crystal	symmetry	system	functional	remark	result	experiment
Ga6PAs5	P3m1	Si(Ga) defect (site 4 of 6), 1 in 18	PBE	doubtful	ΔE_sub 1.23 eV	-
W2As3	C2/m	Si substituting for As (site 2 of 3), 16.7% Si	TPSS	-	D(E) averaged from about 0.4 eV below to about 0.4 eV above E_F 0.415 states/eV per atom	-
NaTaO3(1 0 0) surface	Cmcm	3.6 Å film	PBE	-	calculated VBM–CBM gap 2.83 eV	bulk NaTaO3 (orthorhombic perovskite, Pnma): band gap = 4.0 eV
B2 RuAl	Pm-3m	-	PBE	-	unit-cell parameter a 3.003 Å; density ρ 7.850 g/cm^3; average distance from each atom to its closest neighbor 2.601 Å; minimum nearest-neighbour distance 2.601 Å	a = 2.992 Å (quoted from Fleischer et al.), density = 7.95 g/cm³ (B2)
1T-TiSe2	P-3m1	sheet, 1 layer	optB88-vdW	-	cleavage energy E_cl 0.41 J m-2	-
ZrTiSiGe(0 1 0) surface	P2_1/m	5.6 Å film	PBEsol	doubtful	D(E) averaged from about 0.2 eV below to about 0.2 eV above E_F 0.439 states/eV per atom	-
Sb2Se2Te	R3m	freestanding sheet, 1 layer	HSE06	-	calculated VBM–CBM gap 1.11 eV	-
wurtzite CdSe(11-20) surface	-	8.6 Å film	HSE06@PBE	-	calculated direct band gap 2.353 eV	bulk CdSe (P63mc): band gap = 1.74 eV (300 K)
geikielite (MgTiO3)	R-3	neutral Ti vacancy, 40-atom cell, from the pure elements	r2SCAN	doubtful: it includes the strain energy of another functional's geometry	defect formation enthalpy ΔH_f 15.85 eV	-
Sn3SeS5	R3	-	PET-OMAD-S+D3(BJ) (machine-learned potential)	-	formation enthalpy -0.55 eV atom⁻¹	-
WMoGeSi3	Amm2	(010) surface, 4.6 Å film	SevenNet-l3i5 (machine-learned potential)	-	surface energy per unit area 1.25 J m-2	-
HfZrO4(1 0 0) surface	C2/m	17.7 Å film	MACE-MPA-0 (machine-learned potential)	doubtful: the cells may differ in a second way, such as a distortion that only some of them made, so their differences needn't come from the stated change	surface energy per unit area 0.51 J m-2	-
Co4GeSi3	R3	As substituting for Ge, 1 in 4	PBE	-	unit-cell parameter a 6.330 Å; length of lattice vector c 7.796 Å; average distance from the impurity site to the 13 nearest atoms 2.590 Å; lattice volume change on a per-atom basis 0.138 %	-
Cd8Se4Te3S	R3m	-	Stillinger-Weber (force field)	-	stiffness matrix element C44 24.68 GPa; frequency of the highest optical mode at Γ in the computed cell 333.7 cm-1; energy of mixing ΔE_mix (reference states: Cd2SeTe and Cd2SeS, both in space group R3m) 7.206 meV atom⁻¹	-
Li6Sb2SeS5	P1	-	PBE	-	V/N 21.3 Å^3/atom	-
Al3InGa4Sb8	P1	-	r2SCAN	-	conduction-band effective mass 0.07 mₑ	-
NbWS4	-	sheet	r2SCAN	-	work function 6.05 eV	-
In2GaPAs2	Cm	-	SevenNet-l3i5 (machine-learned potential)	-	V/N 26.6 Å^3/atom	-
Mo(1 1 1) surface	-	6.4 Å film	LDA (VWN)	-	D(E) averaged from about 0.2 eV below to about 0.2 eV above E_F 1.102 states/eV per atom	-
Hf4SeS3Te4	-	freestanding sheet	PBEsol	doubtful: it includes the strain energy of another functional's geometry	formation enthalpy -1.13 eV atom⁻¹	-
FeB-type TiSi	Pnma	(001) surface, 5.0 Å film	PBEsol	-	work function 4.36 eV	-
Hf3Ni2Si3	Cmcm	-	r2SCAN	-	D(E) averaged from about 0.4 eV below to about 0.4 eV above E_F 0.458 states/eV per atom	-
β-Si3N4	P6_3/m	C(N) defect (site 1 of 2), 1 in 24	LDA	-	calculated largest spacing between adjacent energy levels near the Fermi level 2.887 eV; calculated energy of the lowest unoccupied state relative to the highest occupied state 0.464 eV	undoped Si3N4 (amorphous): band gap = 5.0 eV (298 K)
NaLiGe2Si2N6	Cm	-	PET-OMAD-S (machine-learned potential)	-	transverse sound velocity v_t of the polycrystalline aggregate 4.827 km/s; Debye temperature from elastic wave velocities 715.5 K	-
GeSiO4(1 0 0) surface	P2_1	4.3 Å film	HSE06@PBE	-	calculated direct band gap 6.347 eV	-
In2GaAlN4	I-4	neutral In vacancy (site 1 of 2), under +1.5% of biaxial strain in the (001) plane, 32-atom cell	PBE+D3	-	total spin magnetic moment of the cell 1 μB; max. atomic spin moment m_s 0.090 μB	-
Si6Ge5Sn	P3m1	-	LAK	-	formation enthalpy 0.09 eV atom⁻¹	-
ilmenite CdTiO3	-	-	PBEsol	-	formation enthalpy -2.37 eV atom⁻¹	formation enthalpy = -2.4597 eV/atom (hexagonal, 298 K)
RuNiGe2	Pmn2_1	-	SevenNet-l3i5 (machine-learned potential)	-	arithmetic mean of the Voigt and Reuss shear moduli 48.36 GPa; VRH Young's modulus 131.9 GPa; ν_VRH 0.363; polycrystalline P-wave velocity 5.079 km/s; transverse sound velocity v_t of the polycrystalline aggregate 2.352 km/s; Debye temperature from elastic wave velocities 323.6 K	-
CoFe(1 0 0) surface	Cmmm	5.6 Å film	PBEsol	-	work function 4.25 eV	-
Ge3Sn2SiN8	Pm	-	AM05	doubtful: it includes the strain energy of another functional's geometry	energy of mixing ΔE_mix (reference states: Ge3Si3N8 and Ge3Sn3N8, both in space group P-6) 51.87 meV atom⁻¹	-
NiAs-type CrSe(10-10) surface	P6_3/mmc	13.1 Å film	BLYP	not the ground state; doubtful: it includes the strain energy of another functional's geometry	surface energy per unit area 0.25 J m-2	-